DFT results

Zn2AsBr (R3m), (11-20) surface, 10.1 Å film / LDA / ionization energy 5.17 eV
WVS₂Se₂ (No. 187), neutral missing tungsten atom (Va_W), periodic cell with 24 atoms / LDA (remark: doubtful: the average over energy may be far from the value at the Fermi level itself, and can even change the other way) / density of states within about 0.4 eV of the Fermi level 0.696 states/eV per atom
Ga₂AlAsSb₂ (No. 156), silicon-for-aluminum substitution (Si_Al), substitution level 1/4 / MS2 (remark: doubtful: it includes the strain energy of another functional's geometry) / substitution energy 1.43 eV
zinc blende cadmium(II) selenide(110) surface, 11.0 Å thick layer / GGA-PBEsol (remark: doubtful: it includes the strain energy of another functional's geometry) / surface energy 0.35 J/m2
zirconium(IV) sulfide (ZrS₂) (No. 164), neutral missing sulfur atom (v_S), biaxial ε∥ = -4.5% on (0001), 27 atoms/cell / PBE+D3(BJ) / mean outward shift of the defect site's first shell of neighbours 0.252 Å / largest shift of a host atom 0.261 Å
ε-indium(II) selenide / PBE+D3(BJ) / hole mass (harmonic mean over directions) 0.107 m_e; vs experiment: InSe (3-layer polytype, R3m): hole mass 0.73 m_e (in the basal plane, photoluminescence of acceptor levels)
ordered W₀.₅Mo₀.₅N (No. 146) / optB86b-vdW (remark: doubtful: it includes the strain energy of another functional's geometry) / energy of formation -0.51 eV/atom
HfTiO4 (I-4m2), (100) surface, 5.8 Å film / GGA-PBE (remark: doubtful: it includes the strain energy of another functional's geometry) / surface energy 0.74 J/m2
griceite (lithium fluoride) / HSE / theoretical band gap 11.56 eV; vs experiment: band gap 13.6 eV (direct, at zone centre)
In3PAs2 (P3m1), neutral P-on-As antisite (site 1 of 2), 24-atom cell, from the pure elements / SevenNet-l3i5+D3(BJ) (machine-learned potential) / defect formation energy -0.06 eV
TiTaSi₂ (No. 71) / PET-MAD-S 1.6 (machine-learned potential) / lowest optical phonon at the zone centre (negative if imaginary) -44.03 cm⁻¹
ScVSi₄, (110) thin film, around 8 Å in thickness, indices relative to the ordered structure's axes, outermost Sc exchanged for Y / GGA-PBEsol (remark: doubtful: the cells may differ in a second way, such as a distortion that only some of them made, so their differences needn't come from the stated change) / density of states within about 0.2 eV of the Fermi level 0.728 states/eV per atom / spin polarisation near the Fermi level 1.30 % / largest spin moment on one atom 0.351 μB
Ge3N4, (0001) film, about 8 Å thick, with As for the outermost N / RPBE / electron affinity 4.32 eV
iron monoboride (FeB) (No. 62), (001) facet, 7.9 Å thick layer / LDA / work function 4.92 eV; vs experiment: FeB (Pnma): work function 3.6 eV
α-cristobalite silicon dioxide / GLLB-SC / theoretical band gap 9.83 eV; vs experiment: SiO2 (phase not stated): band gap 9.0 eV (indirect)
Au₃Cu₃Sn₂ (No. 38), zinc-for-gold substitution (Zn_Au) (site 2 of 2), x_Zn = 8.33% / GGA-PBEsol / lattice constant a 4.242 Å / lattice constant b 5.867 Å / lattice constant c 10.65 Å / mean distance from the doped site to its 12 nearest neighbours 2.873 Å / change in volume per atom 0.246 %